1. 4H hexagonal metallic silver, (0001) in-plane biaxial strain of -3%: SCC-DFTB (tight binding) theoretical band-gap energy 0.00 eV [experiment: unstrained Ag (Fm-3m): band gap 0 eV (a metal, no gap)]
2. rock-salt ScN [Fm-3m], -3.6% biaxial strain in the (001) plane, other dimensions held: r²SCAN (remark: doubtful: the gap is so narrow that the bands may be crossed or inverted) theoretical band-gap energy 0.11 eV [experiment: unstrained ScN (Fm-3m): band gap 0.9 eV]
3. thallium gallium selenide (TlGaSe2) [I4/mcm], lattice fixed to that of TlInSe2: vdW-DF2 theoretical band-gap energy 1.05 eV [experiment: unstrained TlGaSe2 (C2/c): band gap 1.93 eV (indirect)]
4. InGaAl2N4 [I-4]: PBE0@PBE theoretical band-gap energy 3.92 eV
5. rocksalt strontium monosulfide [Fm-3m], uniaxial strain ∥ [111]: +3.6%, transverse dimensions constant: GW (G0W0@PBE) theoretical band-gap energy 3.92 eV [experiment: unstrained SrS (rock salt, Fm-3m): band gap 4.3 eV (indirect)]
6. molybdenum monophosphide (MoP) [P-6m2], [1-100] axis strained uniaxially by +1.5%: r²SCAN theoretical band-gap energy 0.00 eV [experiment: unstrained MoP (P-6m2): band gap 0 eV (a metal, no gap)]
7. Os2RuTi3 [P-3m1]: optB88-vdW theoretical band-gap energy 0.00 eV
8. B1 lithium chloride: HSE06 theoretical band-gap energy 7.98 eV [experiment: band gap 9.4 eV (rock salt, mostly low-temperature values)]
9. L12 InPt3 [Pm-3m]: r²SCAN theoretical band-gap energy 0.00 eV [experiment: band gap 0 eV (Cu3Au type, a metal, no gap)]
10. Li3NaO2 [Pn-3m]: HSE06@PBE theoretical band-gap energy 5.48 eV
11. alpha-GeTe [R3m], +1.2% biaxial strain in the (0001) plane: r²SCAN theoretical band-gap energy 0.66 eV [experiment: unstrained GeTe (R3m): optical gap 0.8 eV (crystalline, approximate absorption edge, probably Burstein-shifted above the true gap)]
12. antifluorite dipotassium selenide [Fm-3m]: GW (G0W0@PBE) theoretical band-gap energy 3.78 eV
13. AlB2-type yttrium diboride, (0001) in-plane biaxial strain of -3.6%: WC theoretical band-gap energy 0.00 eV [experiment: unstrained YB2 (P6/mmm): band gap 0 eV (metallic, no gap)]
14. IrRh [P4/mmm]: PBE theoretical band-gap energy 0.00 eV
15. AsLiMg [F-43m]: PBEsol theoretical band-gap energy 1.25 eV
16. TaAl [Pm-3m]: r²SCAN theoretical band-gap energy 0.00 eV [experiment: TaAl (phase not stated): band gap 0 eV (metallic, no gap)]